Volume: calculated and measured

B2 LaTl. Calculations give 31.75 Å³/atom with PET-OMat-S (machine-learned potential), 31.46 Å³/atom with r²SCAN, 31.86 Å³/atom with GGA-PBE, 30.09 Å³/atom with GGA-PBEsol and 29.09 Å³/atom with LDA. Measurements give 30.49 Å³/atom (diffraction).

quartz-type BAsO4 (P3121). Calculations give 10.83 Å³/atom with GGA-PBE, 10.86 Å³/atom with SevenNet-0 (machine-learned potential), 10.49 Å³/atom with HSE, 10.35 Å³/atom with r²SCAN and 10.4 Å³/atom with GGA-PBEsol. In the lab it is 10.25 Å³/atom (diffraction).

langbeinite-type Rb2Ca2(SO4)3. Calculations give 15.71 Å³/atom with r²SCAN. Measurements give 15.46 Å³/atom (293 K, diffraction).

C9H10O3 (P21). Calculations give 8.97 Å³/atom with r²SCAN+rVV10. In the lab it is 9.48 Å³/atom (122 K, diffraction).

PtGeSe (Pca21). Calculations give 18.64 Å³/atom with PET-MAD-S 1.6 (machine-learned potential), 18.57 Å³/atom with r²SCAN, 18.3 Å³/atom with HSE, 19.01 Å³/atom with GGA-PBE and 18.22 Å³/atom with GGA-PBEsol. Experiment gives 18.24 Å³/atom (diffraction).

C10H4I2 (P21/c). Calculations give 15.14 Å³/atom with r²SCAN+rVV10. Measurements give 16.22 Å³/atom (293 K, diffraction) and 15.63 Å³/atom (150 K, diffraction).

PbFe2V2O8F2 (C2/m). Calculations give 13.34 Å³/atom with r²SCAN+U. Measurements give 13.29 Å³/atom (diffraction).

NaBaNdGe3O9 (P212121). Calculations give 14.8 Å³/atom with r²SCAN. Experiment gives 14.76 Å³/atom (diffraction).

InBr3 (C2/m). Calculations give 32.61 Å³/atom with GGA-PBEsol, 33.09 Å³/atom with r²SCAN, 36.63 Å³/atom with PBE0, 36.66 Å³/atom with HSE and 29.15 Å³/atom with LDA. Experiment gives 30.33 Å³/atom (diffraction).

C30H12F6N2O2S4 (P-1). Calculations give 11.06 Å³/atom with r²SCAN+rVV10. Measurements give 11.50 Å³/atom (93 K, diffraction).

SnC5ONH4SCl (P-1). Calculations give 13.48 Å³/atom with r²SCAN+rVV10. Measurements give 13.88 Å³/atom (150 K, diffraction).

LiCrS2 (P-3m1). Calculations give 15.7 Å³/atom with r²SCAN, 15.92 Å³/atom with SevenNet-l3i5 (machine-learned potential), 14.71 Å³/atom with LDA, 15.6 Å³/atom with GGA-PBE and 14.87 Å³/atom with GGA-PBEsol. Measurements give 15.57 Å³/atom (diffraction).